crystal & space group & case & functional & remark & result & expt. \\
\hline
orthorhombic Ce$_2$CuMg$_4$Pt & Amm2, No. 38 & [100]–[010] shear strain: +3.38% & mBEEF & - & DOS near E$_F$ (about ±0.2 eV) 0.745 states/eV per atom; electron spin polarization in an energy window around E$_F$ 36.59 %; maximum spin magnetic moment on a single atom 1.040 μB & - \\
MnCoGe & I4mm & - & PBEsol+SOC & - & DOS near E$_F$ (about ±0.2 eV) 0.747 states/eV per atom; maximum spin magnetic moment on a single atom 2.114 μB; largest orbital moment magnitude on any atom 0.025 μB & MnCoGe (hexagonal Ni2In-type, P63/mmc): ordered moment 2.4 μB (for Mn, NMR) \\
tetragonal Al$_2$Au$_2$Y & I4/mmm, No. 139 & - & GAM & doubtful: it relaxed to a cell whose proportions differ from the given one's by over 8% & DOS near E$_F$ (about ±0.2 eV) 0.463 states/eV per atom & - \\
tetragonal BCo$_2$ & I4/mcm, No. 140 & uniaxial strain ε = +0.5% along [110] & optB86b-vdW & - & DOS near E$_F$ (about ±0.2 eV) 1.075 states/eV per atom; electron spin polarization in an energy window around E$_F$ -49.34 %; maximum spin magnetic moment on a single atom 0.888 μB & unstrained BCo2 (tetragonal I4/mcm): ordered moment 0.76 μB (for Co, magnetization) \\
hexagonal N$_4$RuTi$_2$Zr & P$\bar{6}$m2, No. 187 & - & r2SCAN & - & DOS near E$_F$ (about ±0.2 eV) 0.725 states/eV per atom & - \\
tetragonal AlLu$_4$Mg$_3$ & P4/mmm, No. 123 & - & HSE06 & - & DOS near E$_F$ (about ±0.2 eV) 0.561 states/eV per atom & - \\
FeMn2Si2 & Immm & on the lattice of FeTi2Si2 & r2SCAN & - & DOS near E$_F$ (about ±0.2 eV) 0.490 states/eV per atom; electron spin polarization in an energy window around E$_F$ -0.09 %; shear modulus (VRH average) 29.19 GPa; Young's modulus E in the Hill approximation 75.11 GPa; maximum spin magnetic moment on a single atom 3.587 μB; ν$_{VRH}$ 0.287 & - \\
rhombohedral Au$_5$Sn & R32, No. 155 & (11$\bar{2}$0) biaxial strain, ε = -1.5% & PBEsol & - & DOS near E$_F$ (about ±0.2 eV) 0.280 states/eV per atom; average in-plane normal stress (+ tensile, − compressive) -2.033 GPa & - \\
orthorhombic IrMnZn$_4$ & Immm, No. 71 & - & PBEsol & not the ground state & DOS near E$_F$ (about ±0.2 eV) 0.487 states/eV per atom; electron spin polarization in an energy window around E$_F$ -43.07 %; shear modulus (VRH average) 72.96 GPa; Young's modulus E in the Hill approximation 188.3 GPa; maximum spin magnetic moment on a single atom 3.525 μB; ν$_{VRH}$ 0.290 & - \\
tetragonal HfTa$_4$W$_5$ & P4/mmm, No. 123 & [100]–[001] shear strain: +3.6% & AM05 & - & DOS near E$_F$ (about ±0.2 eV) 0.898 states/eV per atom & - \\
hexagonal CaGeHg & P6$_3$/mmc, No. 194 & - & vdW-DF-C09 & - & DOS near E$_F$ (about ±0.2 eV) 0.126 states/eV per atom & - \\
tetragonal Al$_6$MoNb & P4/mmm, No. 123 & uniaxial strain ε = -4.5% along [001] & rVV10 & - & DOS near E$_F$ (about ±0.2 eV) 0.495 states/eV per atom; total energy per atom referenced to zero strain 24.03 meV atom⁻¹; stress along the uniaxial loading direction (positive for tension) -11.23 GPa & - \\
Pb2HfNbSe6 & P4/mmm & - & optB86b-vdW & - & DOS near E$_F$ (about ±0.2 eV) 0.506 states/eV per atom & - \\
orthorhombic FeMnNi$_3$ & Cmcm, No. 63 & under 10 GPa pressure & r2SCAN & - & DOS near E$_F$ (about ±0.2 eV) 0.498 states/eV per atom; electron spin polarization in an energy window around E$_F$ -43.17 %; maximum spin magnetic moment on a single atom 3.640 μB & - \\
orthorhombic BIr & Cmcm, No. 63 & (010) biaxial strain, ε = +1.5% & M11-L & - & DOS near E$_F$ (about ±0.2 eV) 0.098 states/eV per atom & - \\
orthorhombic InTi$_5$ & Cmmm, No. 65 & uniaxial [010] strain of +1.5%, laterally clamped & mBEEF & - & DOS near E$_F$ (about ±0.2 eV) 1.329 states/eV per atom & - \\
rhombohedral CuF$_6$Tc & R$\bar{3}$, No. 148 & (0001) biaxial strain, ε = -0.75% & PBEsol & doubtful: the average over energy may be far from the value at the Fermi level itself, and can even change the other way & DOS near E$_F$ (about ±0.2 eV) 1.504 states/eV per atom & - \\
orthorhombic Ge$_3$PbS$_4$ & Pmmm, No. 47 & - & HSE06 & - & DOS near E$_F$ (about ±0.2 eV) 0.008 states/eV per atom & - \\
NbNi & Pmma & +2.4% uniaxial strain along [001], other dimensions held & TM & - & DOS near E$_F$ (about ±0.2 eV) 1.100 states/eV per atom; average Fermi velocity 2.908 10⁵ m/s & - \\
Hf3ScBi2As2 & P3m1 & - & r2SCAN & - & DOS near E$_F$ (about ±0.2 eV) 0.480 states/eV per atom; shear modulus (VRH average) 56.77 GPa; Young's modulus E in the Hill approximation 143.6 GPa; elastic stiffness coefficient c$_{11}$ 151.6 GPa; elastic stiffness coefficient c$_{12}$ 65.65 GPa; elastic stiffness coefficient c$_{13}$ 80.05 GPa & - \\
CTe2 & Cmce & at 2 GPa & r2SCAN+rVV10 & - & DOS near E$_F$ (about ±0.2 eV) 0.059 states/eV per atom; ΔH relative to P42/mnm -53.42 meV atom⁻¹ & - \\
orthorhombic MoSi$_2$W$_3$ & Fmm2, No. 42 & uniaxial strain ε = +2% along [100] & r2SCAN & - & DOS near E$_F$ (about ±0.2 eV) 0.591 states/eV per atom; total energy per atom referenced to zero strain 5.872 meV atom⁻¹; stress along the uniaxial loading direction (positive for tension) 6.378 GPa & - \\
tetragonal CdPdPt$_4$Sb & P4/mmm, No. 123 & - & HSE12s & - & DOS near E$_F$ (about ±0.2 eV) 0.254 states/eV per atom & - \\
trigonal CoIr$_2$Si$_3$Ti$_3$ & P3m1, No. 156 & lattice fixed to that of Ti$_3$CoNi$_2$Si$_3$ & OFR2 & - & DOS near E$_F$ (about ±0.2 eV) 0.745 states/eV per atom & - \\
TiMnPd6 & P4/mmm & - & LDA+SOC & - & DOS near E$_F$ (about ±0.2 eV) 0.795 states/eV per atom; maximum spin magnetic moment on a single atom 3.754 μB; largest orbital moment magnitude on any atom 0.014 μB & - \\
USb & Fm-3m & - & HISS & - & DOS near E$_F$ (about ±0.2 eV) 0.071 states/eV per atom; electron spin polarization in an energy window around E$_F$ 78.26 %; maximum spin magnetic moment on a single atom 2.841 μB & ordered moment 2.85 μB (for U) \\
gray As & R$\bar{3}$m, No. 166 & under 1 GPa pressure & rVV10 & - & DOS near E$_F$ (about ±0.2 eV) 0.102 states/eV per atom & - \\
cubic NSiY$_3$ & Pm$\bar{3}$m, No. 221 & - & N12 & - & DOS near E$_F$ (about ±0.2 eV) 0.535 states/eV per atom; shear modulus (VRH average) 74.14 GPa; Young's modulus E in the Hill approximation 181.8 GPa; elastic stiffness coefficient c$_{11}$ 233.4 GPa; elastic stiffness coefficient c$_{12}$ 49.41 GPa; elastic stiffness coefficient c$_{44}$ 64.15 GPa & - \\
trigonal GeSnV & P3$_1$12, No. 151 & - & PBEsol & - & DOS near E$_F$ (about ±0.2 eV) 0.705 states/eV per atom; electron spin polarization in an energy window around E$_F$ 16.24 %; maximum spin magnetic moment on a single atom 0.270 μB & - \\
trigonal Ga$_2$Ir$_3$Ti$_5$ & P3m1, No. 156 & lattice fixed to that of Ti$_5$Cu$_3$Ga$_2$ & r2SCAN & - & DOS near E$_F$ (about ±0.2 eV) 0.947 states/eV per atom & - \\
rhombohedral CaCu$_2$Ga & R$\bar{3}$m, No. 166 & - & WC & - & DOS near E$_F$ (about ±0.2 eV) 0.432 states/eV per atom; average Fermi velocity 7.172 10⁵ m/s & - \\
tetragonal AsGa$_2$In$_2$Sb$_3$ & P4mm, No. 99 & - & mBEEF & - & DOS near E$_F$ (about ±0.2 eV) 0.567 states/eV per atom & - \\